Computed values

crystal; symmetry; theory; result; observed
trigonal GaAl5P5As; P3m1, no. 156; PET-OMAD-S (machine-learned potential); "elastic constant C44 37.43 GPa; Poisson's ratio (Hill average) 0.274; Vickers hardness (empirical estimate) 6.390 GPa; longitudinal speed of sound in a polycrystal 6.856 km/s; transverse speed of sound in a polycrystal 3.827 km/s; elastic Debye temperature 461.2 K"; -
tetragonal Cu3SbTe4; I-42m, no. 121; PET-OMat-S (machine-learned potential); "elastic constant C44 17.58 GPa; Poisson's ratio (Hill average) 0.376; longitudinal speed of sound in a polycrystal 3.376 km/s; transverse speed of sound in a polycrystal 1.507 km/s; elastic Debye temperature 165.6 K"; -
rhombohedral LuCuO2; R-3m, no. 166; MACE-MPA-0 (machine-learned potential); "elastic constant C44 21.39 GPa; Poisson's ratio (Hill average) 0.352; longitudinal speed of sound in a polycrystal 4.938 km/s; transverse speed of sound in a polycrystal 2.359 km/s; elastic Debye temperature 322.6 K"; -
tetragonal Y2Co3RuGe4; P-4m2, no. 115; PET-OMat-S (machine-learned potential); "elastic constant C44 68.57 GPa; Poisson's ratio (Hill average) 0.289; longitudinal speed of sound in a polycrystal 5.218 km/s; transverse speed of sound in a polycrystal 2.842 km/s; elastic Debye temperature 370.9 K"; -
tetragonal Sr2ZrPd3Sb4; P-4m2, no. 115; MACE-MPA-0 (machine-learned potential); "elastic constant C44 6.97 GPa; Poisson's ratio (Hill average) 0.405; longitudinal speed of sound in a polycrystal 3.499 km/s; transverse speed of sound in a polycrystal 1.396 km/s; elastic Debye temperature 161.4 K"; -
rhombohedral Fe5Al2; R-3m, no. 166; SevenNet-0 (machine-learned potential); "elastic constant C44 49.33 GPa; Poisson's ratio (Hill average) 0.334; longitudinal speed of sound in a polycrystal 5.655 km/s; transverse speed of sound in a polycrystal 2.825 km/s; elastic Debye temperature 412.5 K"; -
rhombohedral Pb7STe6; R-3m, no. 166; PET-OMAD-S (machine-learned potential); "elastic constant C44 41.23 GPa; Poisson's ratio (Hill average) 0.294; longitudinal speed of sound in a polycrystal 2.918 km/s; transverse speed of sound in a polycrystal 1.577 km/s; elastic Debye temperature 164.7 K"; -
tetragonal In4NPAs2; P-4m2, no. 115; BEEF-vdW; "elastic constant C44 34.46 GPa; Poisson's ratio (Hill average) 0.295; Vickers hardness (empirical estimate) 4.176 GPa; longitudinal speed of sound in a polycrystal 4.215 km/s; transverse speed of sound in a polycrystal 2.272 km/s; elastic Debye temperature 257.1 K"; -
trigonal Y2ZrP3; P-3m1, no. 164; MACE-MPA-0 (machine-learned potential); "elastic constant C44 94.37 GPa; Poisson's ratio (Hill average) 0.216; longitudinal speed of sound in a polycrystal 6.487 km/s; transverse speed of sound in a polycrystal 3.906 km/s; elastic Debye temperature 465.4 K"; -
rhombohedral TaB3; R-3m, no. 166; PET-OMat-S (machine-learned potential); "elastic constant C44 89.87 GPa; Poisson's ratio (Hill average) 0.287; longitudinal speed of sound in a polycrystal 6.709 km/s; transverse speed of sound in a polycrystal 3.666 km/s; elastic Debye temperature 585.4 K"; -
rhombohedral Cd3Mg2Se4Te; R3m, no. 160; PET-OMAD-S+D3(BJ) (machine-learned potential); "elastic constant C44 10.41 GPa; Poisson's ratio (Hill average) 0.387; longitudinal speed of sound in a polycrystal 3.652 km/s; transverse speed of sound in a polycrystal 1.568 km/s; elastic Debye temperature 174.6 K"; -
distorted-rutile NbO2; I4_1/a, no. 88; SevenNet-l3i5 (machine-learned potential); "elastic constant C44 74.62 GPa; Poisson's ratio (Hill average) 0.363; longitudinal speed of sound in a polycrystal 7.261 km/s; transverse speed of sound in a polycrystal 3.372 km/s; elastic Debye temperature 490.6 K"; C44 94 GPa (295 K, ultrasonic velocities), Poisson's ratio 0.318 (tetragonal, 298 K, Hill average from single-crystal constants, ultrasonic pulse), longitudinal speed of sound 7.832 km/s (tetragonal, 296 K, Hill average from single-crystal constants, ultrasonic pulse), transverse speed of sound 4.069 km/s (tetragonal, 298 K, Hill average from single-crystal constants, ultrasonic pulse), Debye temperature 597.1 K (tetragonal, 298 K, from elastic constants, Hill average from single-crystal constants, ultrasonic pulse)
rhombohedral HgInAsSe; R3m, no. 160; PET-OMat-S (machine-learned potential); "elastic constant C44 17.44 GPa; Poisson's ratio (Hill average) 0.306; longitudinal speed of sound in a polycrystal 3.283 km/s; transverse speed of sound in a polycrystal 1.737 km/s; elastic Debye temperature 185.5 K"; -
tetragonal Co5PtCu; I4mm, no. 107; PET-OMat-S (machine-learned potential); "elastic constant C44 133.0 GPa; Poisson's ratio (Hill average) 0.284; longitudinal speed of sound in a polycrystal 5.177 km/s; transverse speed of sound in a polycrystal 2.842 km/s; elastic Debye temperature 414.3 K"; -
tetragonal InAlB2N4; I-42m, no. 121; MACE-MPA-0 (machine-learned potential); "elastic constant C44 120.9 GPa; Poisson's ratio (Hill average) 0.290; Vickers hardness (empirical estimate) 16.58 GPa; longitudinal speed of sound in a polycrystal 8.662 km/s; transverse speed of sound in a polycrystal 4.711 km/s; elastic Debye temperature 746.6 K"; -
tetragonal TiTa4Re5; P4/mmm, no. 123; r²SCAN; "elastic constant C44 119.5 GPa; Poisson's ratio (Hill average) 0.294; longitudinal speed of sound in a polycrystal 5.115 km/s; transverse speed of sound in a polycrystal 2.764 km/s; elastic Debye temperature 364.7 K"; -